First-principles data

| Crystal | Symmetry | Case | Functional | Remark | Result | observed |
|---|---|---|---|---|---|---|
| Ti4GaSn | P-6m2 | -4.5% biaxial strain in the (11-20) plane | DFT (r2SCAN) | - | volume 16 Å³/atom | - |
| rhombohedral Nb2GaC | R-3m | - | WC | - | formation energy -0.5 eV/atom | - |
| WNi2 | Immm | - | hybrid DFT (HSE06) | - | density of states within about 0.2 eV of the Fermi level 0.395 states/eV per atom; mean Fermi velocity 6.241 10⁵ m/s; shear modulus (Hill average) 116.8 GPa; Young's modulus (Hill average) 307.4 GPa; Poisson's ratio (Hill average) 0.316; longitudinal speed of sound in a polycrystal 5.597 km/s | - |
| Ni9CdIn2 | P-3m1 | on the lattice of Pt9CdIn2 | MACE-MPA-0 (machine-learned potential) | without LO-TO splitting | highest zone-center phonon 127 cm-1 | - |
| alpha-cristobalite SiO2 | - | - | PET-OMAD-S (machine-learned potential) | - | shear modulus (Hill average) 37.50 GPa; Young's modulus (Hill average) 54.48 GPa; elastic constant C11 49.05 GPa; elastic constant C12 2.77 GPa; elastic constant C13 -8.82 GPa; elastic constant C33 39.87 GPa | shear modulus 39.1 GPa (α-cristobalite, 298 K, isotropic average), Young's modulus 65 GPa (low cristobalite, 296 K), C11 59.4 GPa (Brillouin scattering), C12 3.8 GPa (single crystal, Brillouin scattering), C13 -4.4 GPa (single crystal, Brillouin scattering), C33 42.4 GPa (single crystal, Brillouin scattering) |
| trigonal Na3AgLi2Sb2 | P3m1 | - | PET-OMat-S (machine-learned potential) | - | volume 24 Å³/atom | - |
| Bi3O4I | P4/mmm | - | r2SCAN+D4 | - | hole mass (harmonic mean over directions) 3.081 m_e | - |
| CsCu3SSe | P3m1 | - | DFT (r2SCAN) | - | theoretical smallest direct gap 1.796 eV | - |
| cubic W2MnRu | Fm-3m | - | revTPSS | - | magnetic moment 0.4 μB/atom | - |
| monoclinic Cs2PuBrCl5 | Cm | - | DFT (r2SCAN) | doubtful | electron effective mass 3.24 m_e | - |
| Al3BN4 | P-43m | at 1.5 GPa | DFT (r2SCAN) | - | lowest optical phonon at the zone centre (negative if imaginary) 350.4 cm⁻¹; mean electronic relative permittivity 4.480; long-wavelength refractive index (mean over directions) 2.117; birefringence (extraordinary less ordinary index) 0.000 | - |
| cubic LiNbRhGa | F-43m | - | HSE12s | - | theoretical band gap 1.0 eV | - |
| monoclinic Ca2LuWO6 | C2/m | on the lattice of Sr2LuWO6 | DFT (r2SCAN) | - | density of states within about 0.2 eV of the Fermi level 0.483 states/eV per atom | - |
| cubic Y3Zr | Pm-3m | - | hybrid DFT (HSE06) | - | volume 30 Å³/atom | - |
| rhombohedral In5N2As3 | R3m | at 3 GPa | PET-OMat-S (machine-learned potential) | - | lowest optical phonon at the zone centre (negative if imaginary) 24.91 cm⁻¹ | - |
| tetragonal W5Mo4 | I4/mmm | - | WC | - | density of states within about 0.2 eV of the Fermi level 0.520 states/eV per atom | - |
| tetragonal GaAl2N3 | I-4m2 | -4.5% uniaxial strain along [001] | DFT (r2SCAN) | - | volume 11 Å³/atom | - |
| tetragonal CaN2 | I4/mmm | - | DFT (PBEsol) | - | density of states within about 0.2 eV of the Fermi level 0.431 states/eV per atom; mean Fermi velocity 5.654 10⁵ m/s; shear modulus (Hill average) 43.62 GPa; Young's modulus (Hill average) 113.0 GPa; elastic constant C11 125.1 GPa; elastic constant C12 71.92 GPa | - |
| monoclinic ordered Cd0.2Hg0.8Se0.4S0.2Te0.4 | Cm | - | DFT (PBEsol) | - | shear modulus (Hill average) 14.26 GPa; Young's modulus (Hill average) 38.91 GPa; highest zone-centre vibration of the computed cell 244.7 cm⁻¹; energy of mixing from CdHg4Se3Te2 and CdHg4S3Te2 in the Cm structure 2.463 meV/atom; Poisson's ratio (Hill average) 0.365; longitudinal speed of sound in a polycrystal 2.988 km/s | - |
| HfCrSi2C4 | P3m1 | on the lattice of HfMoSi2C4 | HISS | - | magnetic moment 0.2 μB/atom | - |
| cubic La5AgS8 | F-43m | - | DFT (PBEsol) | - | theoretical smallest direct gap 2.051 eV | - |
| Y2O2BrI | P4mm | - | DFT-LDA | without LO-TO splitting | highest zone-center phonon 541 cm-1 | - |
| orthorhombic TiFe2Co2Au | Imm2 | -1% biaxial strain in the (001) plane | DFT (PBEsol) | doubtful | density of states within about 0.2 eV of the Fermi level 0.817 states/eV per atom; spin polarisation near the Fermi level -37.78 %; largest spin moment on one atom 2.094 μB; energy relative to the unstrained cell 2.666 meV/atom; mean in-plane stress, positive in tension -3.453 GPa | - |
| monoclinic InGaOSe2 | Cc | - | DFT (r2SCAN) | doubtful: it relaxed to a cell whose proportions differ from the given one's by over 8% | hole mass (harmonic mean over directions) 1.158 m_e; shear modulus (Hill average) 9.10 GPa; Young's modulus (Hill average) 22.36 GPa; Poisson's ratio (Hill average) 0.229; longitudinal speed of sound in a polycrystal 2.318 km/s | - |
| orthorhombic CaHN | Pnma | - | DFT (PBEsol) | - | volume 11 Å³/atom | - |
| YCrF6 | R-3 | -1.5% biaxial strain in the (0001) plane | PET-OMat-S (machine-learned potential) | - | lowest optical phonon at the zone centre (negative if imaginary) 35.02 cm⁻¹ | - |
| orthorhombic ordered In0.75Al0.25As0.5Sb0.5 | Cmm2 | +1% uniaxial strain along [010] | DFT (PBEsol) | - | lowest optical phonon at the zone centre (negative if imaginary) 40.92 cm⁻¹ | - |
| SiTe2 | I-42d | - | hybrid DFT (HSE06) | - | theoretical band gap 1.8 eV | - |
| trigonal RbHgAlF6 | P312 | - | r2SCAN+rVV10 | - | theoretical smallest direct gap 3.834 eV | - |
| orthorhombic Cs2SiP2 | Ibam | - | hybrid DFT (HSE06) | - | theoretical smallest direct gap 2.451 eV | - |
| TaTiCrRu | P4mm | - | MACE-MPA-0 (machine-learned potential) | - | shear modulus (Hill average) 99.74 GPa; Young's modulus (Hill average) 258.5 GPa; elastic constant C11 416.9 GPa; elastic constant C12 112.0 GPa; elastic constant C13 108.5 GPa; elastic constant C33 407.4 GPa | - |
| Ti2N | Pnnm | on the lattice of Zr2N | HISS | - | theoretical band gap 0.0 eV | - |